First-principles data

Crystal; Space group; Case; Functional; Remark; Result; experimental value
Pd3Al; I4/mcm, #140; -; PET-OMat-S (machine-learned potential); -; incompressibility 156 GPa; -
Sn7Si; P-43m; -; PET-OMat-S (machine-learned potential); -; mean atomic volume 34.5 Å³/atom; -
Ti5Ta; P-62m, #189; -; OFR2; -; density of states within about 0.2 eV of the Fermi energy 1.417 states/eV per atom; -
PdAl5; I4/mcm, #140; -; HSEsol; -; mean atomic volume 16.6 Å³/atom; -
MgCdZn2Se4; P3m1, #156; -; r2SCAN; -; calculated electronic band gap 1.54 eV; -
MgZnSeS; Cc, #9; -; evGW0@r²SCAN; -; calculated electronic band gap 4.08 eV; -
TaNiSb; P63/mmc; -; PET-OMat-S (machine-learned potential); -; "Hill shear modulus 32.37 GPa; Hill-averaged Young's modulus 90.94 GPa; polycrystalline Poisson's ratio ν (Hill average) 0.405; polycrystalline P-wave velocity 4.083 km s⁻¹; transverse sound velocity vt of the polycrystalline aggregate 1.635 km s⁻¹; θD from the mean sound velocity 216.5 K"; -
Hf2PdAl3; R-3m; -; PBEsol; without LO-TO splitting; highest optical phonon frequency at Γ 475 cm^-1; -
NiCu3Ag2; P-3m1; -; HSE06; -; incompressibility 118 GPa; -
Ti6ZnAs2; P-62m, #189; -; PET-OMat-S (machine-learned potential); -; "Hill shear modulus 67.73 GPa; Hill-averaged Young's modulus 173.0 GPa; elastic modulus C11 227.6 GPa; elastic modulus C12 94.15 GPa; elastic modulus C13 90.57 GPa; elastic modulus C33 170.8 GPa"; -
ZnPd3; I4/mmm, #139; -; PBEsol; -; calculated electronic band gap 0.00 eV; -
CsZn4BiAs2; P4/mmm; +1% uniaxial strain along [001]; r2SCAN; -; lowest zone-centre optic mode frequency (negative when imaginary) -41.18 cm^-1; -
KAsF4; C2, #5; -0.75% biaxial strain in the (001) plane; PBEsol; -; mean atomic volume 17.2 Å³/atom; -
RbKMgGeO4; I-4, #82; -; HSE06+BSE; -; "binding energy of the lowest zero-momentum exciton 0.781 eV; n(589 nm) with excitonic effects 1.764"; -
RuGa2; Fddd, #70; -; PET-OMAD-S (machine-learned potential); -; incompressibility 165 GPa; -
m-ZrO2; -; -; PET-OMAD-S (machine-learned potential); -; mean atomic volume 11.6 Å³/atom; volume 11.88 Å³/atom (diffraction)
In2H2I3Br; Fmm2, #42; -; MS1; -; effective mass of electrons 0.32 m0; -
ZrPtSn; F-43m; +3% uniaxial strain along [001], other dimensions held; LDA; -; calculated electronic band gap 0.89 eV; -
CaCuBiTe3; P21/m; -; PET-OMat-S (machine-learned potential); -; mean atomic volume 30.9 Å³/atom; -
Eu2CdBi2; Cmc21, #36; -; HSE06; doubtful: it relaxed to a cell whose proportions differ from the given one's by over 8%; total magnetic moment per atom 2.80 Bohr magnetons per atom; -
CdPbF6; R-3; -; r2SCAN; -; mean atomic volume 15.6 Å³/atom; -
Ni2AuAl; P4/mmm; -; r2SCAN; -; "unscreened plasma energy averaged over polarisation directions 2.816 eV; bare in-plane plasma frequency ωp,ab 2.566 eV; ħω_p,c 3.261 eV; orientationally averaged ρλ figure of merit 28.08 10⁻¹⁶ Ω m²; ρλ figure of merit for basal-plane transport 30.86 10⁻¹⁶ Ω m²; ρλ figure of merit for c-axis transport 23.80 10⁻¹⁶ Ω m²"; -
tetragonal Fe2B; I4/mcm; at 8 GPa; optB88-vdW; -; "density of states within about 0.2 eV of the Fermi energy 0.773 states/eV per atom; spin polarization near EF -17.86 %; maximum site-projected spin moment 1.802 μ_B"; Fe2B (tetragonal CuAl2-type, I4/mcm) at ambient pressure: ordered moment 1.9 μB (for Fe)
NaTlFe2Se4; C2, #5; -; PBEsol; -; lowest zone-centre optic mode frequency (negative when imaginary) 28.20 cm^-1; -